Computed values

compound & symmetry & system & functional & remark & result & experiment \\
\hline
RbBO2 & Fd-3m & - & DFT-r2SCAN & - & static dielectric constant ε_0 15.7 & - \\
Dy2OS2 & P21/c & - & DFT-r2SCAN & - & largest eigenvalue of κ_lat (r2SCAN, phonon BTE, T = 300 K) 4.31 W/m-K; phonon mean-free-path at a normalised accumulated thermal conductivity of 0.5 at 300 K (Peierls–Boltzmann equation, r²SCAN) 45.1 nm; directionally averaged lattice thermal conductivity κ_l at 300 K for a monoisotopic composition (Peierls–Boltzmann equation, r2SCAN) 3.76 W/m-K; proportion of heat-carrying phonon scattering due to four-phonon interactions in an r2SCAN BTE calculation at 300 K 5 % & - \\
LaPtSi & P-6m2, #187 & - & DFT-r2SCAN & - & total magnetic moment per atom 0.00 μB per atom & - \\
Na4HgP2 & R-3m, #166 & - & DFT-HSE06 & - & atomic volume 26.4 Å3/atom & volume = 26.32 Å³/atom (diffraction) \\
YRu & Pm-3m, #221 & - & isotropic Eliashberg theory in PBEsol & - & superconducting transition temperature from isotropic Eliashberg theory 0.0 K & - \\
PrPd2Al3 & P6/mmm, #191 & - & DFT-r2SCAN & - & intrinsic (phonon-limited) resistivity along the easy transport direction at 300 K 13.68 μΩ cm; ρ_max/ρ_min over crystal directions 1.21; r2SCAN electron-phonon resistivity at 77 K in the Ziman approximation 2.49 μΩ cm; r2SCAN phonon-limited TCR at 300 K 0.364 % per K; Drude relaxation time at 300 K (r2SCAN) 10.2 fs; ħω_p (r²SCAN) 5.55 eV & - \\
Li3PdHF2 & P3m1, #156 & - & DFT-r2SCAN & - & ΔH_f -1.91 eV atom⁻¹ & - \\
Ca2AlTaO6 & R-3, #148 & - & DD-r2SCANH with spin-orbit coupling & - & E_g^dir − E_g (DD-r2SCANH) 0.11 eV & - \\
Li4Sr3Ge4 & Immm, #71 & - & r2SCAN+rVV10 & - & atomic volume 22.9 Å3/atom & - \\
scheelite holmium orthovanadate & - & - & DFT-r2SCAN & 4f moments left out & total magnetic moment per atom 0.00 μB per atom & - \\
lithium thiophosphate & R3m, #160 & - & DFT-r2SCAN & - & ε_∞ (r2SCAN) 4.43 & - \\
Sr3OI3Cl & P-1 & temperature: 300 & Boltzmann equation in r2SCAN+rVV10 & - & average lattice thermal conductivity at 300 K (r2SCAN+rVV10) 0.50 W/m-K; lattice thermal conductivity along the least conductive direction at 300 K (BTE, r2SCAN) 0.38 W/m-K; max/min LTC anisotropy at 300 K (DFT-r2SCAN + BTE) 1.56; r2SCAN BTE mode-averaged phonon linewidth normalized by frequency at 300 K 5.3 %; relative coherence contribution to the lattice thermal conductivity at 300 K (BTE, r2SCAN) 33 % & - \\
calcium magnesium silicide & Pnma, #62 & - & G0W0 with spin-orbit coupling & - & computed electronic band gap 0.49 eV & band gap = 0.26 eV (photoemission) \\
Li2Mg4Hf9N14 & P-3m1 & - & r2SCAN+rVV10 & - & total magnetic moment per atom 0.00 μB per atom & - \\
Cs4K2(O2)3 & Immm, #71 & - & DFT-HSE06 & - & computed electronic band gap 3.22 eV & - \\
Ba3Rh(CN)3 & P63/m & temperature: 300 & Boltzmann equation in PET-OMat, on a structure that the potential relaxed and DFT didn't & - & MLIP-BTE ⟨κ_lat⟩ at 300 K 1.43 W/m-K; phonon thermal conductivity in the direction of highest conductivity at 300 K from Boltzmann transport calculations with an ML potential 1.81 W/m-K; lowest principal lattice thermal conductivity (LTC) at 300 K from a phonon BTE calculation with a machine learning potential (MLP) 1.24 W/m-K; anisotropy factor κ_lat(max)/κ_lat(min) at T = 300 K from the BTE with MLIP force constants 1.46; orientation-averaged phonon thermal conductivity at 300 K excluding phonon-isotope scattering (BTE with MLIP force constants) 1.43 W/m-K; avg. phonon linewidth/frequency (300 K, BTE, ML potential) 7.5 % & - \\